HSEsol predicts that WZr3S2Se6 (P3m1) has a computed energy band gap of 0.00 eV.

In the lab, In2O3 (Ia-3) shows a band gap of 2.8 eV (indirect). HSE06@PBE predicts that In2O3 (Pbcn) has a computed energy band gap of 2.40 eV.

In the lab, Ga0.75Al0.25N (alloy, P63mc) shows a band gap of 3.95 eV (film, 106 nm, 300 K, spectroscopic ellipsometry). DFT-r2SCAN gives ordered Ga$_{0.75}$Al$_{0.25}$N (No. 156) (+1% uniaxial strain along [0001]) a computed energy band gap of 2.63 eV.

Measurements on unstrained ZnS (zincblende, F-43m) find a band gap of 3.8 eV (direct). HSE06@PBE predicts that zinc-blende ZnS (F-43m) (-1% uniaxial strain along [111]) has a computed energy band gap of 3.37 eV.

r2SCAN+D3(BJ) predicts that CuO$_4$Sn$_2$Zn (No. 99) (at 1 GPa) has a computed energy band gap of 0.00 eV.

rSCAN gives Ir$_6$NbW (No. 187) (+2% uniaxial strain along [0001], other dimensions held) a computed energy band gap of 0.00 eV.

In the lab, unstrained AlAs (F-43m) shows a band gap of 2.16 eV (approximate). PBE0@PBE predicts that wurtzite aluminum arsenide (No. 186) (on the lattice of GaAs) has a computed energy band gap of 3.05 eV.

Experiment gives unstrained BaTiO3 (P4mm) a band gap of 3.4 eV. GW (G0W0 from PBE) predicts that rhombohedral BTO (-1.6% biaxial strain in the (0001) plane) has a computed energy band gap of 4.11 eV.

HSE06@PBE gives ordered AlAs$_{0.5}$Sb$_{0.5}$ (No. 21) a computed energy band gap of 1.72 eV.

HSE06@PBE gives LiNaNb$_2$O$_6$ (No. 146) (+1.5% biaxial strain in the (11-20) plane, other dimensions held) a computed energy band gap of 5.01 eV.

Measurements on AlGaO3 (alloy, R-3c) find a band gap of 6.45 eV (film, XPS energy-loss onset). DFT-PBE predicts that AlGaO$_3$ (No. 31) (+0.5% biaxial strain in the (001) plane) has a computed energy band gap of 2.28 eV.

When BiI0.5Br0.5 (alloy, C2/m) is measured, the band gap is 0.1 eV (77 K, laser ARPES on cleaved). HSE06@PBE gives ordered BiI$_{0.5}$Br$_{0.5}$ (No. 8) (+1.5% shear strain between [100] and [010]) a computed energy band gap of 0.82 eV.